Calculated properties

Compound  Space group  Case  Theory  Remark  Result  lab value
Mg2SiO4  Fd-3m, no. 227  -  SevenNet-l3i5 (machine-learned potential)  -  formation energy -2.74 eV/atom  formation enthalpy -2127 kJ/mol, or -3.1492 eV/atom (ringwoodite, 298 K)
PbSi3O8  Cmmm  -  PBE  -  hole mass (harmonic mean over directions) 1.532 m_e  -
Ga2AsBr  R3m, no. 160  in the unit cell of Ga2PBr  PBE0@PBE  -  computed band gap 1.99 eV  -
InAlS3  P63/mmc, no. 194  -  SevenNet-0 (machine-learned potential)  -  shear modulus (Hill average) 21.89 GPa; Young's modulus (Hill average) 59.93 GPa; elastic constant C11 95.70 GPa; elastic constant C12 72.83 GPa; elastic constant C13 54.63 GPa; elastic constant C33 133.0 GPa  -
CdZnS2  P3m1, no. 156  +2.4% (10-10) biaxial strain, out-of-plane dimension fixed  mBJ  -  hole mass (harmonic mean over directions) 0.843 m_e  -
Mn2PBr  R-3m, no. 166  -  SevenNet-0 (machine-learned potential)  not the ground state; without LO-TO splitting  highest zone-center phonon frequency 300 cm-1  -
W4GaAlC2  P-6m2  -  PBE  -  density of states within about 0.2 eV of the Fermi level 0.577 states/eV per atom  -
corundum-type Mg4Ta2O9  P-3c1  +3% biaxial strain in the (11-20) plane, other dimensions held  HSE06@PBE  -  computed band gap 6.13 eV  -
MgTe  F-43m, no. 216  -  r2SCAN+D3(BJ)  doubtful: it includes the strain energy of another functional's geometry  formation energy -1.03 eV/atom  MgTe (P63mc): formation enthalpy -208 kJ/mol (powder, tabulated experimental enthalpy)
HfS2  -  nanosheet  PBE  -  computed smallest direct gap 2.048 eV  -
Pb4Sn3S5Se2  R3m, no. 160  -3% (0001) biaxial strain, out-of-plane dimension fixed  PBE  -  mean distance to the nearest neighbour 2.917 Å; shortest distance from S to its first shell of neighbours 2.877 Å; longest distance from S to its first shell of neighbours 2.953 Å  -
In2Al2AsSb3  Pmm2, no. 25  -  PET-OMAD-S (machine-learned potential)  -  elastic Debye temperature 232.8 K  -
Zn5Pb  R32, no. 155  -  PET-OMAD-S (machine-learned potential)  -  formation energy 0.15 eV/atom  -
CaF2-type PtAl2  -  +2% (001) biaxial strain, out-of-plane dimension fixed  PBEsol  -  lowest optical phonon at the zone centre (negative if imaginary) 217.5 cm⁻¹  -
InGa3As4  Amm2, no. 38  +4.5% equibiaxial strain in (001)  r2SCAN  -  longest distance from As to its first shell of neighbours 2.639 Å; strain normal to the (001) plane -4.195 %  -
YLiTi2O6  Pmn21, no. 31  -  PW91  doubtful  hole mass (harmonic mean over directions) 1.857 m_e  -
ZrTiSe4  -  sheet  MS2  -  computed band gap 0.00 eV  -
Pt3NiGe2Si2  Pm  +1.2% uniaxial strain along [001]  r2SCAN  -  density of states within about 0.4 eV of the Fermi level 0.288 states/eV per atom; energy relative to the unstrained cell 1.050 meV/atom; uniaxial stress, positive in tension 1.739 GPa  -
Na2MnF6  Fm-3m  -  PBEsol  -  lowest optical phonon at the zone centre (negative if imaginary) -110.5 cm⁻¹  -
CoNi3GeSi3  Pm  +2.25% shear strain between [100] and [010]  PBEsol  -  mean distance to the nearest neighbour 2.265 Å; shortest distance from Si to its first shell of neighbours 2.246 Å; longest distance from Si to its first shell of neighbours 2.676 Å  -
Pt4SSe3Te4  P3m1, no. 156  uniaxial strain ∥ [0001]: +2%, transverse dimensions constant  LDA  -  density of states within about 0.4 eV of the Fermi level 0.356 states/eV per atom  -
AlBiFe2O6  R3, no. 146  under uniaxial strain of +1.5% in the [0001] direction  PBEsol  -  hole mass (harmonic mean over directions) 1.761 m_e; largest spin moment on one atom 3.649 μB; energy relative to the unstrained cell 1.026 meV/atom; uniaxial stress, positive in tension 2.220 GPa  -
Zr2RhAuSn2  R3m, no. 160  -  GW (G0W0 from PBE)  -  computed smallest direct gap 1.419 eV  -
Rb3K3Ag2O2  P-4m2, no. 115  -  PBEsol  doubtful: the gap is so narrow that the bands may be inverted  hole mass (harmonic mean over directions) 1.088 m_e  -
WMoS4  -  nanosheet, uniaxial strain εyy = +2%, y in-plane and ⊥ shortest lattice vector  PBEsol  -  ionization energy 5.88 eV  -
Ruddlesden-Popper Sr2SnO4  I4/mmm  -1.5% biaxial strain in the (001) plane  PBE  -  computed smallest direct gap 3.049 eV  unstrained Sr2SnO4 (Cmce): optical gap 4.6 eV (roughly, at an unstated temperature, by optical absorption)
Mo3WS5Se3  P3m1, no. 156  -  optB88-vdW  -  volume 19.6 Å³/atom  -
LiInO2  I41/amd, no. 141  uniaxial strain ∥ [001]: +2%, transverse dimensions constant  PBE  -  computed smallest direct gap 2.056 eV  -
Al3B5N8  Pmm2, no. 25  at p = 2 GPa  HSE06@PBE  -  computed smallest direct gap 4.303 eV  -
Ge4S2SeTe  Pm, no. 6  +1% equibiaxial strain in (001)  GW (G0W0 from PBEsol)  -  computed band gap 1.00 eV  -
SiSe2  Ibam, no. 72  +0.75% equibiaxial strain in (100)  PBE+D3(BJ)  -  volume 27.3 Å³/atom  unstrained SiSe2 (Ibam): volume 28.25 Å³/atom (diffraction)
Pb5HfV4O15  Pmm2, no. 25  -  r2SCAN  -  computed gap between filled and empty bands at the mesh's k-points, which can be wider than the band gap (0 if under 0.1 eV) 0.80 eV  -